First-principles data

compound & space group & case & theory & remark & result & expt. \\
\hline
ordered Ga₀.₆Al₀.₄P & Cm, no. 8 & -2% uniaxial strain along [100] & GFN1-xTB (tight binding) & - & V/N 21.8 A^3/atom & - \\
WO3 & Pbca & - & DFT-PBE & - & V/N 14.3 A^3/atom & WO3 (P21/c): volume 13.22 Å³/atom (diffraction) \\
ordered Ta₀.₆Nb₀.₄C & C2/m, no. 12 & +1% uniaxial strain along [010] & PET-OMAD-S (machine-learned potential) & - & V/N 11.0 A^3/atom & - \\
ordered W₀.₅Mo₀.₅Se₂ & Pmmn, no. 59 & -4.5% uniaxial strain along [001] & PBE+D3(BJ) & - & lowest Γ-point phonon frequency excluding acoustic modes (imaginary reported as negative) 27.72 cm⁻¹ & - \\
lead zirconium oxide (PbZrO₃) & Amm2, no. 38 & - & DFT-r2SCAN & doubtful & minimum distance from Pb to any other atom 2.355 angstrom & - \\
SrZnNF & P4/nmm, no. 129 & - & SevenNet-0+D3(BJ) (machine-learned potential) & - & formation energy -1.64 eV/atom & - \\
lead chromium oxide (Pb₃Cr₂O₇) & Cmc2₁, no. 36 & - & PBE+U & - & V/N 14.4 A^3/atom & - \\
BiPTe₂ & P3m1, no. 156 & - & PBE+D3(BJ) & - & bulk modulus 50 GPa & - \\
ordered Sn₀.₀₆₂₅Ge₀.₀₆₂₅Si₀.₈₇₅ & P-42m, no. 111 & - & DFT-PBE & - & V/N 21.5 A^3/atom & - \\
CdZn₃Se₂Te₂ & Pm, no. 6 & - & PET-OMAD-S (machine-learned potential) & - & V/N 26.6 A^3/atom & - \\
neodymium copper oxide (Nd₂CuO₄) & I4/mmm, no. 139 & +4.5% uniaxial strain along [100] & PET-OMat-S (machine-learned potential) & - & ΔE vs. the undeformed cell 12.05 meV per atom; uniaxial stress σ (positive in tension) 6.196 GPa & - \\
ordered Ge₀.₇₅Si₀.₂₅ & P3m1, no. 156 & - & DFT-PBE & - & a 4.001 angstrom; cell parameter along the c axis 19.80 angstrom; mass density 4.465 g/cm^3; mean nearest-neighbour distance 2.449 angstrom & - \\
InB₃N₃Sb & Pmm2, no. 25 & at 4 GPa & PBE+D3(BJ) & - & V/N 16.3 A^3/atom & - \\
Mn-Fe-Pt-Co compound MnFePtCo & P4mm, no. 99 & - & DFT-PBE & - & theoretical band gap E_g 0.00 eV & - \\
SiO₂ & I4₁/amd, no. 141 & - & optB88-vdW & - & conduction-band effective mass 0.42 m₀ & SiO2 (amorphous): electron mass 0.5 m_e (film, tunnelling effective mass, thermally grown thin oxide, Fowler-Nordheim tunnelling) \\
molybdenum rhenium selenide (MoReSe₄) & P-6m2, no. 187 & - & MACE-MPA-0 (machine-learned potential) & doubtful: it includes the strain energy of another functional's geometry & formation energy -0.35 eV/atom & - \\